crystal	symmetry	system	functional	remark	theoretical band gap [eV]	expt.
SnSiGe2	No. 156	ε = +3% along [11-20], all other strain components zero	LDA	-	0.00	-
Sn3MgO4	No. 38	(001)-plane biaxial strain: -0.8%	PBE0@PBE	-	2.11	-
CuAu-ordered AlGaAs2	No. 115	-	GW (G₀W₀@PBE)	-	1.62	-
InAlAsBi	No. 156	fixed InAlAsSb cell	SCAN	-	0.00	-
GeSi7	No. 215	(001)-plane biaxial strain: -1.2%	HSE06	-	1.04	-
LaSi2	P4132	-	r2SCAN	-	0.00	LaSi2 (C_c): band gap 0 eV (a metal, no gap)
cubic aluminium trifluoride	-	-	GW (G₀W₀@PBE)	-	12.48	AlF3 (R-3c): band gap 11.0 eV (approximate value)
Pb2ZrFeO6	Fm-3m	-	revPBE	-	0.00	-
lanthanum orthoniobate	No. 115	at 12 GPa	HSE06	-	2.85	LaNbO4 (monoclinic fergusonite, C2/c) at ambient pressure: band gap 4.35 eV (powder, UV-vis diffuse reflectance)
SiGe	No. 40	-	GW (G₀W₀@PBEsol)	-	0.85	Si0.5Ge0.5 (alloy, amorphous): optical gap 1.45 eV (film, hydrogenated a-Si,Ge:H, about 50 at.% Ge, glow discharge, Tauc plot)
Co2Ga	No. 65	-	PBEsol	-	0.00	-
Bi4PO4I	No. 12	(010)-plane biaxial strain: +1%	PBE+D3	-	0.29	-
MgZnO2	No. 65	-	HSE06@PBE	-	3.66	Mg0.5Zn0.5O (alloy): band gap 4.5 eV (film, metastable solid solution)
Hf2ZrS5Se	P3m1	+1.5% biaxial strain in the (0001) plane	HSE06@PBE	-	1.65	-
TiO	Fm-3m	-	GFN1-xTB (tight binding)	-	0.00	-
SnSiO4	No. 14	at 4 GPa	HSE06@PBE	-	4.17	-
KNaH2Te2	No. 6	-	PBE	-	2.16	-
CuInSiO4	No. 24	at 3 GPa	PBEsol	doubtful: it relaxed to a cell whose proportions differ from the given one's by over 8%	0.00	-
Ge7C	C2/m	-	PBEsol	-	0.00	-
Ge2Si3	No. 8	at 1 GPa	HSE06	-	1.11	-
TeMoO6	-	sheet, on the lattice of WMoO6	PBE	-	0.00	-
SrGaAlTe4	No. 23	fixed BaGaAlTe4 cell	HSE06@PBE	doubtful	1.42	-
Y2Sn2O5Se2	No. 139	at 4 GPa	HSE06	-	1.05	-
zinc-blende ZnSe	-	-	PBEsol0	-	2.71	band gap 2.6 eV (0 K)